Calculated properties

Ta$_{2}$Nb$_{2}$Si$_{3}$Ge in Pm, monoclinic, biaxial ε$_{∥}$ = -1.5%, (001) plane by PBEsol => length of lattice vector a 4.845 Å, length of lattice vector b 3.180 Å, c 8.131 Å, mass per unit volume 9.340 g/cc, avg. NN distance r$_{NN}$ 2.656 Å, shortest Ta–neighbor distance in the first coordination shell 2.647 Å
WMoS$_{3}$Te in P3m1, trigonal, biaxial ε$_{∥}$ = -0.8%, (0001) plane by PBE+D3(BJ) => ΔE vs. the undeformed cell 2.117 meV/atom, average in-plane stress (tensile positive) -2.125 GPa
cubic antiperovskite Ni$_{3}$ZnN by MACE-MPA-0 (machine-learned potential) => atomic volume 11 Å³/atom
barium strontium oxide BaSrO$_{4}$ in I422, tetragonal by PBEsol => atomic volume 15 Å³/atom
Pd4AuAgSn4 in Pm, +1.5% shear strain between [100] and [010] by LAK => density of states within about 0.2 eV of the Fermi energy 0.303 states/eV per atom
mercury selenide HgSe in Cmcm, orthorhombic by rev-vdW-DF2 => atomic volume 25 Å³/atom; vs measured: HgSe (F-43m): volume 27.98 Å³/atom (diffraction)
magnesium zinc hafnium oxide MgZnHf$_{2}$O$_{6}$ in R3, rhombohedral by MACE-MPA-0 (machine-learned potential) => softest optical mode frequency at q = 0 (negative if unstable) 109.6 1/cm
wurtzite ZnO in P63mc, +0.75% biaxial strain in the (0001) plane by rigid-ion Morse (force field) => atomic volume 12 Å³/atom; vs measured: unstrained ZnO (P63mc): volume 11.90 Å³/atom (293 K, diffraction)
Sn$_{3}$GeS$_{2}$Se$_{6}$ in P$\bar{3}$m1, trigonal by PBE+D3(BJ) => length of lattice vector a 3.742 Å, c 23.69 Å, mass per unit volume 5.587 g/cc, avg. NN distance r$_{NN}$ 2.657 Å, shortest Se–neighbor distance in the first coordination shell 2.615 Å, maximum first-shell Se–neighbour separation r$_{max}$ 2.706 Å
β-Sn$_{3}$N$_{4}$ by PET-OMat-S (machine-learned potential) (remark: without LO-TO splitting) => highest phonon wavenumber at q = 0 (without LO–TO splitting) 735 1/cm
TaNbCN in P4/mmm, tetragonal by PET-OMAD-S (machine-learned potential) (remark: without LO-TO splitting) => highest phonon wavenumber at q = 0 (without LO–TO splitting) 572 1/cm
NiPdCu2In2 in P-6m2 by PET-OMat-S (machine-learned potential) => C$_{11}$ 22.57 GPa, C$_{12}$ 277.7 GPa, C$_{13}$ 54.11 GPa, C$_{33}$ 229.8 GPa, C$_{44}$ 6.91 GPa
P3Sb in Pm by LDA => heat of formation 0.1 eV per atom
hafnium zirconium chromium nitride HfZr$_{2}$CrN$_{4}$ in C2/m, monoclinic by PET-OMat-S (machine-learned potential) => atomic volume 11 Å³/atom
tin carbide Sn$_{2}$C in P$\bar{3}$m1, trigonal by PBE => density of states within about 0.2 eV of the Fermi energy 0.545 states/eV per atom
zinc-blende AlP by PBEsol => ν (Hill average) 0.274, Vickers hardness (empirical model) 6.952 GPa, v$_{L}$ (polycrystal) 7.932 km s⁻¹, transverse elastic wave velocity in the polycrystal 4.423 km s⁻¹, Debye temperature from elastic constants 536.2 K; vs measured: microindentation hardness 5.5 GPa, Debye temperature 687 K (300 K)
GaAl$_{3}$Sb$_{2}$As$_{2}$ in Pm, monoclinic, +1% strain applied along the [010] axis by HSE06@PBE => calculated band gap E$_{g}$ 1.0 eV
Ti6Co3Al7 in Pmm2, +3.6% shear strain between [100] and [010] by PBE => avg. NN distance r$_{NN}$ 2.642 Å, shortest Co–neighbor distance in the first coordination shell 2.539 Å, maximum first-shell Co–neighbour separation r$_{max}$ 2.806 Å
zirconium niobium molybdenum nitride ZrNb$_{2}$MoN$_{4}$ in P$\bar{3}$m1, trigonal, (11$\bar{2}$0) plane strained biaxially by +2%, remaining dimensions unchanged by LDA => calculated band gap E$_{g}$ 0.0 eV
Ca$_{2}$SbH in P$\bar{6}$m2, hexagonal, at p = 6 GPa by PBEsol => orientationally averaged effective hole mass (harmonic average) 0.924 m0
Y2AlN3 in Immm by PBEsol => G$_{VRH}$ 101.5 GPa, polycrystalline Young's modulus (Hill) 256.2 GPa, ν (Hill average) 0.262, v$_{L}$ (polycrystal) 7.600 km s⁻¹, transverse elastic wave velocity in the polycrystal 4.314 km s⁻¹
indium aluminum arsenide In$_{2}$AlAs$_{3}$ in P3m1, trigonal by PBE+D3(BJ) => heat of formation -0.2 eV per atom
barium magnesium bromide Ba$_{2}$MgBr$_{6}$ in P$\bar{3}$m1, trigonal by BLYP+D3(BJ) => orientationally averaged effective hole mass (harmonic average) 3.506 m0
manganese zinc telluride MnZnTe$_{2}$ in P$\bar{6}$m2, hexagonal by PBEsol => heat of formation 0.0 eV per atom
Ta3SbO10 in Pm, +2.25% uniaxial strain along [010], other dimensions held by PET-OMat-S+D3(BJ) (machine-learned potential) => ΔE vs. the undeformed cell 13.17 meV/atom, uniaxial normal stress (compression negative) 13.29 GPa
InGaPAs in P$\bar{4}$m2, tetragonal, biaxial ε$_{∥}$ = -0.75%, (001) plane by GFN1-xTB (tight binding) => softest optical mode frequency at q = 0 (negative if unstable) 29.89 1/cm
sodium tantalum osmium oxide Na$_{2}$TaOsO$_{6}$ in R$\bar{3}$, rhombohedral by PBE => density of states within about 0.2 eV of the Fermi energy 0.436 states/eV per atom
Sc2Ga2YN5 in I-4m2 by SevenNet-l3i5 (machine-learned potential) => C$_{44}$ 61.68 GPa, ν (Hill average) 0.344, v$_{L}$ (polycrystal) 6.898 km s⁻¹, transverse elastic wave velocity in the polycrystal 3.364 km s⁻¹, Debye temperature from elastic constants 464.8 K
K$_{2}$HF in P4/mmm, tetragonal, biaxial ε$_{∥}$ = +1%, (110) plane by r2SCAN => softest optical mode frequency at q = 0 (negative if unstable) 90.51 1/cm, average high-frequency dielectric constant 2.233, long-wavelength index of refraction (isotropic average) 1.494
platinum palladium nickel silicide PtPdNi$_{2}$Si$_{4}$ in Pm, monoclinic, biaxial ε$_{∥}$ = +2%, (010) plane by LDA => length of lattice vector a 5.390 Å, length of lattice vector b 3.336 Å, c 5.895 Å, mass per unit volume 8.322 g/cc, avg. NN distance r$_{NN}$ 2.320 Å, shortest Pd–neighbor distance in the first coordination shell 2.420 Å
Pb2HfRuO6 in I4/m by r2SCAN => total magnetic moment per atom 0.2 Bohr magnetons per atom
InSbTe$_{3}$ in C2/m, monoclinic by SCAN (remark: doubtful: it includes the strain energy of another functional's geometry) => ΔE vs. P$\bar{1}$ order -0.589 meV/atom